Simulation summary

Within HSE06, La4O12Ti3 (R-3) (at 6 GPa) is found to have a theoretical smallest direct gap of 4.616 eV. Experiment gives La4O12Ti3 (R-3) at ambient pressure a band gap of 3.95 eV (powder, diffuse reflectance onset).
Al4Co5 (I4/mmm) was studied in LDA, where its mean density of states in a window of roughly ±0.2 eV centred on EF equals 1.149 states/eV per atom, its spin polarization P close to the Fermi level equals -35.96 % and its largest atomic spin magnetic moment equals 0.481 μ_B.
B5Ca2Eu2Ni3 (C2/m) was studied in PBE+U, where its E_form equals 0.14 eV/atom.
Within PBEsol, Lu2SSe2 (Immm) (+1% uniaxial strain along [001]) is found to have a cell volume per atom of 25.2 A^3/atom.
Within PBEsol, AlBGa3Sb5 (R3m) (+3% biaxial strain in the (0001) plane) is found to have a cell volume per atom of 27.7 A^3/atom.
Within r2SCAN, TiP-type AsHf (+1% biaxial strain in the (0001) plane) is found to have a reflectivity at 589 nm of 51.47 %, a refractive index n (λ = 589 nm) of 2.654, an optical extinction coefficient at a wavelength of 589 nm of 2.919, a refractive index n (λ = 193 nm) of 1.965 and an optical extinction coefficient at a wavelength of 193 nm of 2.398.
Within SevenNet-0 (machine-learned potential), CGaTi2 MAX phase (P63/mmc) (-3% biaxial strain in the (11-20) plane) is found to have a cell volume per atom of 13.3 A^3/atom.
AlSi4Mo5 (P4/mmm) was studied in PBEsol, where its E_form equals -0.14 eV/atom.